compound	space group	functional	electronic band gap at the r2SCAN level without SOC [eV]	expt.
Ba1 Na1 Sb1	P-62m	r²SCAN	1.14	-
P4 Re1	Pbca	r²SCAN	0.92	-
C14H16CdN2O6	P21/c	r²SCAN	3.73	-
As2 Hg1 K2 Rb2	R-3m	r²SCAN	1.00	-
As1 Cl1 Hg3 S4	P6_3mc	r²SCAN	1.75	optical gap 2.41 eV (taken as an indirect gap, at room temperature, from a Tauc plot of absorption, on a single crystal)
Ga2 S2 Te1	Cc	r²SCAN	0.96	-
Cl10 Mg3 Rb4	I4/mmm	r²SCAN	5.44	-
Ba3 Ga2 Se6	C2/c	r²SCAN	2.41	-
As1 Na2 Sb1 Te4	P2/m	r²SCAN	0.66	-
S1 Se2 Te1 Zn4	I-42m	r²SCAN	1.89	-
Ag3 Fr1 K2 P2	R-3m	r²SCAN	1.25	-
ScNbRh2Bi2	Pmn21	r²SCAN	0.61	-
Ce1 Li2 O3	Cmmm	r²SCAN	2.65	-
Li2Sn(OH)6·2H2O	P2_1/c	r²SCAN	4.87	-
Ag3PaF8	I4/mmm	r²SCAN	2.45	-
stannite Cu2HgGeS4	I-42m	r²SCAN	0.31	Cu2HgGeS4 (high-temperature orthorhombic, Pmn21): band gap 1.6 eV